{"formula": "Ti2ZrMoSe8", "sg": "C2/m, no. 12", "case": "nanosheet, 1 layer", "xc": "LDA", "calculated band gap [eV]": 0.0}
{"formula": "BaInTaO5 (110) surface", "sg": "C2/c, no. 15", "case": "11.0 Å film", "xc": "HSE12s", "calculated band gap [eV]": 4.5}
{"formula": "InBNP (010) surface", "sg": "Cm, no. 8", "case": "7.5 Å film", "xc": "HSE", "calculated band gap [eV]": 1.3}
{"formula": "Mg2SSe", "sg": "Pmmn", "case": "(010) surface, 21.3 Å film", "xc": "GGA-PBEsol", "calculated band gap [eV]": 1.9}
{"formula": "RhCoZnAl", "sg": "F-43m, no. 216", "xc": "GGA-PBEsol", "calculated band gap [eV]": 0.0}
{"formula": "ε-InSe", "case": "nanosheet, 1 layer", "xc": "GLLB-SC", "calculated band gap [eV]": 2.8, "experiment": "InSe (P-6m2): optical gap 1.9 eV (film, 2 layers, 300 K, photoluminescence)"}
{"formula": "Sc3Zn2Ga (11-20) surface", "sg": "P-3m1, no. 164", "case": "9.3 Å film", "xc": "HSE12s", "calculated band gap [eV]": 0.0}
{"formula": "Ti7WO16", "sg": "P1", "xc": "r²SCAN", "calculated band gap [eV]": 0.2}
{"formula": "MoAlSb", "sg": "I4mm", "case": "(100) surface, 5.2 Å film", "xc": "HSE", "calculated band gap [eV]": 0.0}
{"formula": "ZrNiGe", "sg": "Pnma", "case": "(100) surface, 9.8 Å film", "xc": "r²SCAN", "calculated band gap [eV]": 0.0}
{"formula": "ThRuSi3 (100) surface", "sg": "I4mm, no. 107", "case": "4.2 Å film", "xc": "HSE", "calculated band gap [eV]": 0.0}
{"formula": "LaCuSO", "sg": "R3m", "xc": "optB88-vdW", "calculated band gap [eV]": 2.1, "experiment": "LaCuSO (ZrCuSiAs type, P4/nmm): band gap 3.1 eV"}
{"formula": "Nb2W5 (0001) surface", "sg": "R-3m, no. 166", "case": "6.4 Å film", "xc": "optB88-vdW", "calculated band gap [eV]": 0.0}
{"formula": "Ba3Cu2O5 (010) surface", "sg": "Immm, no. 71", "case": "4.0 Å film", "xc": "GGA-PBEsol", "remark": "doubtful: the gap is so narrow that the bands may be crossed or inverted", "calculated band gap [eV]": 0.1}
{"formula": "Mg2Au3Bi", "sg": "P4/mmm", "case": "(101) surface, 12.7 Å film", "xc": "GGA-PBEsol", "calculated band gap [eV]": 0.0}
{"formula": "BaOsF6", "sg": "R-3, no. 148", "xc": "HSE", "calculated band gap [eV]": 2.2}